DFT results

- CoRu in P3m1: PBEsol lattice parameter a 2.614 Å, c-axis lattice parameter 16.14 Å
- PdCs₂I₂Br₄ in I4/mmm: r²SCAN lattice parameter a 8.567 Å, c-axis lattice parameter 9.017 Å, volumetric mass density 4.745 g/cm^3, average distance from each atom to its closest neighbor 2.851 Å, avg. distance from Cs to its 8 NNs 3.818 Å [experiment: a = 8.49, c = 9.085 Å (diffraction)]